Computed values

r²SCAN gives cubic Mn2CoGa in No. 216 (remark: doubtful: the run may have ended in a false, metastable or unconverged electronic or spin state) a length of lattice vector a of 5.896 Å, a volumetric mass density of 7.730 g/cm³, an average nearest-neighbor distance of 2.553 Å and an avg. distance from Mn to its 8 NNs of 2.553 Å. Experiment gives Mn2CoGa (F-43m) a = 5.865 Å (X-ray diffraction).

r²SCAN gives orthorhombic NbMnFe in No. 74 a length of lattice vector a of 4.672 Å, a lattice parameter b of 4.851 Å, a c-axis length of 6.712 Å, a volumetric mass density of 8.895 g/cm³, an average nearest-neighbor distance of 2.490 Å and an avg. distance from Nb to its 16 NNs of 2.820 Å.

r²SCAN gives monoclinic Ba2SbSnP in No. 11 a length of lattice vector a of 7.849 Å, a lattice parameter b of 4.627 Å, a volumetric mass density of 4.756 g/cm³, an average nearest-neighbor distance of 2.848 Å, a β angle of the conventional unit cell of 108.9 degrees and an average distance from P to the nearest atom of 2.538 Å.

rev-vdW-DF2 gives 1T-tin diselenide a length of lattice vector a of 3.865 Å, a c-axis length of 6.094 Å, a volumetric mass density of 5.827 g/cm³, an average nearest-neighbor distance of 2.746 Å and an avg. distance from Se to its 3 NNs of 2.746 Å. Experiment gives SnSe2 (P-3m1) a = 3.81, c = 6.14 Å (single crystal) and a density of 6.01 g/cm³ (trigonal).

r²SCAN gives tetragonal Zr4RhFe in No. 97 a length of lattice vector a of 6.360 Å, a c-axis length of 5.759 Å, a volumetric mass density of 7.465 g/cm³, an average nearest-neighbor distance of 2.750 Å and an avg. distance from Fe to its 10 NNs of 2.776 Å.

r2SCAN+rVV10 gives a two-dimensional (2D) nanosheet of PbSnSe2 (two monolayers in the same orientation, lead above tin) a length of lattice vector a of 4.049 Å, an average nearest-neighbor distance of 2.796 Å, a vertical height h between the lowest and highest atoms of 13.74 Å and a spacing d between monolayer centers in the bilayer of 8.290 Å.

r2SCAN+D3(BJ) gives a sheet of InGaSSe2 (two layers, parallel, Se over In) a length of lattice vector a of 3.878 Å, an average nearest-neighbor distance of 2.429 Å, a vertical height h between the lowest and highest atoms of 15.70 Å and a spacing d between monolayer centers in the bilayer of 9.437 Å.

HSE predicts that Mg2STe in I-42d has a length of lattice vector a of 6.068 Å, a c-axis length of 11.98 Å, a volumetric mass density of 3.135 g/cm³, an average nearest-neighbor distance of 2.549 Å and an avg. distance from Mg to its 4 NNs of 2.625 Å.

r²SCAN predicts that hexagonal BaHgGe in No. 194 has a length of lattice vector a of 4.703 Å, a c-axis length of 9.533 Å, a volumetric mass density of 7.467 g/cm³, an average nearest-neighbor distance of 3.015 Å and an avg. distance from Ba to its 12 NNs of 3.613 Å.

HSE predicts that chalcopyrite CuBSe2 has a length of lattice vector a of 5.322 Å, a c-axis length of 9.578 Å, a volumetric mass density of 5.688 g/cm³, an average nearest-neighbor distance of 2.160 Å and an avg. distance from Se to its 2 NNs of 2.078 Å.

r²SCAN gives orthorhombic Mo2IrPt5 in No. 38 a length of lattice vector a of 4.586 Å, a lattice parameter b of 5.500 Å, a c-axis length of 9.616 Å, a volumetric mass density of 18.62 g/cm³, an average nearest-neighbor distance of 2.706 Å and an avg. distance from Mo to its 12 NNs of 2.767 Å.

r2SCAN+D3(BJ) gives a two-dimensional (2D) nanosheet of Ni2AsSe2 (bilayer, parallel stacking, Se over Se) a length of lattice vector a of 3.564 Å, an average nearest-neighbor distance of 2.372 Å, a vertical height h between the lowest and highest atoms of 13.11 Å and a spacing d between monolayer centers in the bilayer of 8.262 Å.

r²SCAN predicts that monoclinic In4HgSeTe2 in No. 10 has a length of lattice vector a of 7.249 Å, a lattice parameter b of 4.360 Å, a c-axis length of 7.630 Å, a volumetric mass density of 7.254 g/cm³, an average nearest-neighbor distance of 2.987 Å and a β angle of the conventional unit cell of 109.3 degrees.

r2SCAN+rVV10 predicts that a two-dimensional (2D) nanosheet of Mn2Ga2Se5 (bilayer, 180° twist, Se above subsurface Se) has a length of lattice vector a of 3.864 Å, an average nearest-neighbor distance of 2.471 Å, a vertical height h between the lowest and highest atoms of 28.78 Å and a spacing d between monolayer centers in the bilayer of 16.01 Å.

r²SCAN predicts that rhombohedral Ti2GaZn3 in No. 166 has a length of lattice vector a of 4.969 Å, a c-axis length of 12.54 Å, a volumetric mass density of 6.720 g/cm³, an average nearest-neighbor distance of 2.635 Å and an avg. distance from Ga to its 6 NNs of 2.534 Å.

HSE predicts that rhombohedral NaLiPbGeCl6 in No. 146 has a length of lattice vector a of 7.085 Å, a c-axis length of 19.81 Å, a volumetric mass density of 3.022 g/cm³, an average nearest-neighbor distance of 2.455 Å and an avg. distance from Cl to its 4 NNs of 2.865 Å.

r²SCAN predicts that orthorhombic PdAu4 in No. 71 has a length of lattice vector a of 2.944 Å, a lattice parameter b of 4.000 Å, a c-axis length of 14.41 Å, a volumetric mass density of 17.50 g/cm³, an average nearest-neighbor distance of 2.839 Å and an avg. distance from Au to its 12 NNs of 2.889 Å.

r²SCAN gives orthorhombic LaCuInGa2 in No. 44 a length of lattice vector a of 4.322 Å, a lattice parameter b of 4.392 Å, a c-axis length of 10.89 Å, a volumetric mass density of 7.338 g/cm³, an average nearest-neighbor distance of 2.616 Å and an avg. distance from Cu to its 5 NNs of 2.516 Å.

GGA-PBEsol predicts that hexagonal Fe2CoPt in No. 187 has a length of lattice vector a of 2.639 Å, a c-axis length of 8.188 Å, a volumetric mass density of 12.30 g/cm³, an average nearest-neighbor distance of 2.497 Å and an avg. distance from Co to its 12 NNs of 2.544 Å.

GGA-PBEsol gives tetragonal Pt2Ni in No. 139 a length of lattice vector a of 2.718 Å, a c-axis length of 11.02 Å, a volumetric mass density of 18.32 g/cm³, an average nearest-neighbor distance of 2.588 Å and an avg. distance from Ni to its 12 NNs of 2.631 Å.

rVV10 predicts that 1T-hafnium ditelluride has a length of lattice vector a of 4.012 Å, a c-axis length of 6.746 Å, a volumetric mass density of 7.659 g/cm³, an average nearest-neighbor distance of 2.919 Å and an avg. distance from Hf to its 6 NNs of 2.919 Å. When HfTe2 (P-3m1) is measured, a = 3.95, c = 6.69 Å (1T).

GGA-PBEsol gives fcc nickel a length of lattice vector a of 3.463 Å, a volumetric mass density of 9.387 g/cm³, an average nearest-neighbor distance of 2.449 Å and an avg. distance from Ni to its 12 NNs of 2.449 Å. As measured, it has a = 3.52 Å and a density of 8.902 g/cm³ (cubic close-packed, 298 K).

HSE gives 3R-copper gallium oxide a length of lattice vector a of 2.980 Å, a c-axis length of 17.14 Å, a volumetric mass density of 6.247 g/cm³, an average nearest-neighbor distance of 1.888 Å and an avg. distance from Ga to its 6 NNs of 1.991 Å. Measurements on it find a = 2.98 Å (delafossite) and a density of 6.034 g/cm³ (X-ray).

GGA-PBEsol predicts that Mg2CoZn3 in R-3m has a length of lattice vector a of 5.008 Å, a c-axis length of 12.18 Å, a volumetric mass density of 5.721 g/cm³, an average nearest-neighbor distance of 2.615 Å and an avg. distance from Zn to its 6 NNs of 2.500 Å.